DFT-r2SCAN gives KBaBO3 (C2/m) an atomic volume of 15.4 Å³ per atom. rVV10 gives Mg3CuAl3Si2 (P-62m) an atomic volume of 17.2 Å³ per atom. DFT-PBEsol gives aluminum orthoarsenate (AlAsO4) (Cmmm) an atomic volume of 9.2 Å³ per atom. Measurements on AlAsO4 (P3121) find a volume of 13.63 Å³/atom (293 K, diffraction). SevenNet-0 (machine-learned potential) gives Hg3Pb2Se5 (R3m) an atomic volume of 34.2 Å³ per atom. DFT-HSE06 gives CuGa2AsS2 (I-4m2) an atomic volume of 20.3 Å³ per atom. PET-OMat-S (machine-learned potential) gives TaRh2Ru (P4/mmm) an atomic volume of 14.7 Å³ per atom. r2SCAN+SOC gives BaCaZn2In2 (P-3m1) an atomic volume of 27.3 Å³ per atom. SevenNet-l3i5 (machine-learned potential) gives orthorhombic calcium metagermanate perovskite (uniaxial strain ε = -0.5% along [001]) an atomic volume of 10.8 Å³ per atom. Experiment gives unstrained CaGeO3 (Pnma) a volume of 10.32 Å³/atom (diffraction). DFT-PBEsol predicts that MgLa2TiO6 (C2/m) has an atomic volume of 12.0 Å³ per atom. In experiments on MgLa2TiO6 (P21/c), the volume is 12.10 Å³/atom (diffraction). DFT-r2SCAN predicts that Al4As3Sb (Pmm2) (under 6 GPa) has an atomic volume of 22.7 Å³ per atom. HSE12s predicts that PtPd2 (P-3m1) (+1% biaxial strain in the (0001) plane) has an atomic volume of 15.0 Å³ per atom. PET-MAD-S 1.6 (machine-learned potential) predicts that Cd4S3Se (I4/mmm) has an atomic volume of 20.9 Å³ per atom. DFT-r2SCAN predicts that TlSeS (P21/c) has an atomic volume of 29.7 Å³ per atom. DFT-PBEsol predicts that Mg3ZnO4 (Pmmm) (+2.4% biaxial strain in the (001) plane) has an atomic volume of 9.8 Å³ per atom. mBEEF predicts that CuCo5 (P-62m) has an atomic volume of 10.7 Å³ per atom. GAM predicts that LaRh3Al2 (P6/mmm) has an atomic volume of 17.8 Å³ per atom. AM05 gives B4N2AsP (Pm) (under 4.5 GPa) an atomic volume of 8.8 Å³ per atom. DFT-HSE06 gives BaCu3In (I4mm) an atomic volume of 22.3 Å³ per atom. HSEsol gives BaMgAl2Ga (F222) an atomic volume of 24.1 Å³ per atom. PET-OMat-S (machine-learned potential) gives NbCoPdSi2 (I-4m2) an atomic volume of 14.1 Å³ per atom. r2SCAN-L gives L12 Pt3Al (under biaxial strain of +0.8% in the (110) plane) an atomic volume of 15.2 Å³ per atom. DFT-PBEsol predicts that LaScAuSi2 (I-4m2) has an atomic volume of 20.1 Å³ per atom. r2SCAN+SOC gives L12 Cu3Al (Pm-3m) an atomic volume of 12.1 Å³ per atom. AM05 gives CaNbNO2 (P4mm) an atomic volume of 13.5 Å³ per atom.